1. Ta3Tl (P4/mmm), at 4.5 GPa: HISS average volume per atom 18 A^3/atom
2. orthorhombic ordered W$_{0.5}$Mo$_{0.5}$Pt (Pmmm): HISS average volume per atom 15 A^3/atom
3. hexagonal CsAgTe (P$\bar{6}$m2): DFT (LDA) average volume per atom 34 A^3/atom
4. 3R-gallium monoselenide, ε_[11$\bar{2}$0] = +0.8%, uniaxial: PET-MAD-S 1.6+D3(BJ) (machine-learned potential) average volume per atom 24 A^3/atom [experimental value: unstrained GaSe (P63/mmc): volume 24.13 Å³/atom (diffraction)]
5. trigonal KRbSnCl$_{6}$ (P3m1): SOGGA average volume per atom 28 A^3/atom
6. trigonal AuSbAs (P3m1): r2SCAN+D4 average volume per atom 22 A^3/atom
7. HfTiB4 (Immm): DFT-r2SCAN average volume per atom 9 A^3/atom
8. InAu2Sb (R-3m): mBEEF average volume per atom 22 A^3/atom